Calculated properties

[vdW-DF-C09] B2 ruthenium monosilicide, biaxial ε_∥ = +3%, (110) plane (remark: doubtful): density of states within about 0.2 eV of the Fermi energy = 0.127 states/eV per atom
[HSE06] ZrSnS2Se2 (Pm), +3.6% biaxial strain in the (100) plane: computed E_g = 0.00 eV
[PBEsol] CaPbZr2O6 (Pmm2): computed E_g = 3.25 eV
[PET-MAD-S 1.6 (machine-learned potential)] Si5C3Ge2 (No. 156): C11 = 222.0 GPa, C12 = 73.41 GPa, C13 = 68.32 GPa, C33 = 234.4 GPa, C44 = -37.64 GPa
[LDA] ZrTa3Si4 (No. 25), at 12 GPa: cell parameter a = 3.532 angstrom, unit cell dimension b = 7.422 angstrom, unit cell dimension c = 4.504 angstrom, density = 10.50 g/cc, avg. NN distance r_NN = 2.552 angstrom, shortest Si nearest-neighbour distance = 2.534 angstrom
[GW (G₀W₀@PBEsol)] GeSiN2O (No. 8), biaxial ε_∥ = -2.25%, (100) plane: computed E_g = 6.01 eV
[HSEsol] In2ScBN4 (No. 8), with the lattice vectors of Ga2ScBN4: computed E_g = 2.04 eV
[GW (G₀W₀@PBE)] ScTaO4 (P-4m2): computed E_g = 3.81 eV
[WC] Na2PO8F (No. 143) (remark: doubtful): density of states within about 0.4 eV of the Fermi energy = 0.830 states/eV per atom
[optB88-vdW] ordered Sn0.75Ge0.25Se (No. 6), biaxial ε_∥ = -0.5%, (001) plane: computed direct gap E_g,dir = 0.966 eV
[PBEsol] ordered Al0.625In0.375P0.25As0.25Sb0.5 (No. 8), biaxial ε_∥ = -0.8%, (010) plane: cell parameter a = 13.88 angstrom, unit cell dimension b = 8.464 angstrom, unit cell dimension c = 10.05 angstrom, density = 4.576 g/cc, avg. NN distance r_NN = 2.510 angstrom, shortest In nearest-neighbour distance = 2.539 angstrom
[PBE+U] namansilite (NaMnSi2O6): cell parameter a = 9.658 angstrom, unit cell dimension b = 8.745 angstrom, unit cell dimension c = 5.435 angstrom, conventional unit cell angle β = 105.3 degrees [expt.: a = 9.513, b = 8.621, c = 5.354 Å (295 K, on the paper's own axes)]
[PET-MAD-S 1.6 (machine-learned potential)] rock-salt VC (Fm-3m): average volume per atom = 8.9 A^3/atom [expt.: volume 9.14 Å³/atom (diffraction)]
[PBE] Mg2Zn4SSe5 (No. 156): C13 = 32.25 GPa, C33 = 102.2 GPa, C44 = 17.43 GPa
[r2SCAN] SrCaHfIrO6 (No. 82) (remark: doubtful: it includes the strain energy of another functional's geometry): enthalpy of formation = -2.77 eV/atom
[LAK] ordered SnSi1.5Ge0.5C2 (No. 156): density of states within about 0.2 eV of the Fermi energy = 0.151 states/eV per atom
[rVV10] CrBr2 (chromium(II) bromide) (No. 12), at 6 GPa (remark: not the ground state): maximum atom-resolved spin moment = 3.450 μ_B
[HSE06@PBE] ordered In0.5Al1.5O3 (No. 146), biaxial ε_∥ = +1.5%, (11-20) plane: computed direct gap E_g,dir = 5.333 eV
[PBE] YZrCl2, sheet, in-plane strain: +3.6%, biaxial: avg. NN distance r_NN = 2.728 angstrom, vertical distance between the top and bottom atoms = 5.962 angstrom, shortest Cl nearest-neighbour distance = 2.689 angstrom, distance from Cl to its farthest first-shell neighbor = 2.767 angstrom
[PW91] β-germanium nitride (No. 176), biaxial ε_∥ = -1.2%, (0001) plane: computed direct gap E_g,dir = 2.205 eV
[rVV10] CdCl2-type cobalt chloride, -0.8% strain applied along the [11-20] axis: average volume per atom = 20.7 A^3/atom [expt.: unstrained CoCl2 (R-3m): volume 21.09 Å³/atom (diffraction)]
[PBEsol] LuS (lutetium monosulfide) (No. 186): density = 6.859 g/cc, avg. NN distance r_NN = 2.551 angstrom, cell parameter a = 3.899 angstrom, unit cell dimension c = 7.614 angstrom, min. NN distance for Lu = 2.551 angstrom
[MACE-MPA-0 (machine-learned potential)] NbS2 (niobium disulfide), sheet (remark: without LO-TO splitting): top zone-centre optical mode = 351 cm^-1
[PBEsol] CrGa4 (No. 71) (remark: not the ground state): unit cell dimension b = 5.585 angstrom, unit cell dimension c = 7.167 angstrom, density = 6.524 g/cc, avg. NN distance r_NN = 2.465 angstrom
[PBE] TaPbPCl, sheet: cell parameter a = 3.353 angstrom, avg. NN distance r_NN = 2.561 angstrom, vertical distance between the top and bottom atoms = 5.963 angstrom
[PBE] Pt2GeSi (Pmma): enthalpy of formation = -0.47 eV/atom
[WC] PtPdSi (I-4m2) (remark: doubtful: it includes the strain energy of another functional's geometry): enthalpy of formation = -0.71 eV/atom
[PBE] CoPtNi2Al4 (No. 139): net spin moment = 0.12 μB/atom
[r2SCAN] TlInSSe (P4/mmm): density of states within about 0.2 eV of the Fermi energy = 0.472 states/eV per atom, Fermi-surface average of v_F = 7.487 10⁵ m/s
[PBEsol] TiNbRu2 (No. 123): density of states within about 0.2 eV of the Fermi energy = 0.778 states/eV per atom, Fermi-surface average of v_F = 3.494 10⁵ m/s
[PBE] beta-tridymite silica (No. 194), at 6 GPa (remark: doubtful): hole conductivity effective mass (directional harmonic mean) = 1.458 m0
[SevenNet-0 (machine-learned potential)] Ge3C5 (No. 215): min. optical phonon freq. at Γ (imag. as negative) = 203.1 cm^-1